Compound, Space group, Case, Functional, Result, experimental value
MgZn3Te4, I-42m, -, strained cells' stresses (r2SCAN), longitudinal elastic constant c_l (input to AMSET) 74 GPa, -
HgGaSbTe, "R3m, No. 160", -, hybrid DFT (HSE06), "HSE06 lattice thermal conductivity in the a direction at 300 K from the phonon BTE 3.10 W/m-K; κ_lat along the b axis at 300 K from the phonon Boltzmann equation in HSE06 3.10 W/m-K; phonon thermal conductivity along c at 300 K from Boltzmann transport calculations with the HSE06 hybrid functional 1.95 W/m-K; HSE06 BTE mean free path Λ_50 at 50% thermal conductivity accumulation at 300 K 22.5 nm; isotropic average of κ_l at 300 K in the absence of isotopic disorder (HSE06 Boltzmann transport calculation) 2.74 W/m-K; Γ_4ph/Γ_total of heat-carrying modes (300 K, BTE, HSE06) 24.0 %", -
Hf2Si, "I4/mcm, No. 140", -, DFT (r2SCAN), v_F (rms) 4.81 10⁵ m/s; plasma frequency ω_p along a 2.79 eV; plasma frequency along the b axis 2.79 eV; plasma energy along the c direction 4.81 eV, -
Cr5Se8, "C2/m, No. 12", (1 0 -1) surface, DFT (r2SCAN), surface energy γ 0.39 J/m^2, -
2H-InSe, "P63/mmc, No. 194", -, r2SCAN+rVV10, "κ_lat along the a axis at 300 K from the phonon Boltzmann equation in r2SCAN 12.02 W/m-K; r2SCAN lattice thermal conductivity κ_L in the b direction at 300 K from the phonon Boltzmann equation 12.02 W/m-K; lattice thermal conductivity along the c axis at 300 K (BTE, r2SCAN) 1.66 W/m-K; thermal-conductivity-weighted median phonon mean free path at 300 K from r2SCAN BTE calculations 99.8 nm; average lattice thermal conductivity κ_L at 300 K without isotope scattering (Boltzmann transport equation, r2SCAN) 8.74 W/m-K; r2SCAN BTE 4ph share of heat-carrying phonon scattering at T = 300 K 16.7 %", "InSe (R3m): thermal conductivity = 0.76 W/(m K) (along c, 295 K, time-domain thermoreflectance); InSe (γ, R3m): thermal conductivity = 8.5 W/(m K) (in the basal plane)"
12R-Rb2LiFeF6, -, -, r2SCAN+U, lowest Γ-point optical phonon frequency across both magnetic orders 56 cm-1; Γ-point spin-phonon shift 0 cm-1, -
RbPrO2, "R-3m, No. 166", -, DFT (r2SCAN), heat of formation -2.74 eV per atom, -
LaTa4O12, Im-3m, -, "Meep, on r2SCAN", extinction ratio of the wire grid at 248 nm 21.3 dB; wire-grid transmission for the passed polarisation at 248 nm 52 %, -
ordered Mg1.5Hg0.5Au, "P4/mmm, No. 123", -, DFT (r2SCAN), resistivity ρ at 300 K 7.2 μΩ cm, -
BiMg2FeO6, "R3, No. 146", -, DFT (r2SCAN), shear modulus G 83 GPa; Young's modulus of elasticity 212 GPa, -
Ca2CdP2, "Cmc21, No. 36", -, "r2SCAN with independent particles and HSE06's gap, at long wavelengths", long-wavelength birefringence in the independent-particle approximation 0.080; index of refraction n(λ → ∞) at the independent-particle level 2.87, -
Al6C3N2, "R-3m, No. 166", -, Boltzmann equation in r2SCAN, "off-diagonal share of the lattice thermal conductivity at 300 K from r2SCAN Boltzmann transport 0.89 %; mean relative phonon linewidth at 300 K (BTE, r2SCAN) 0.74 %", -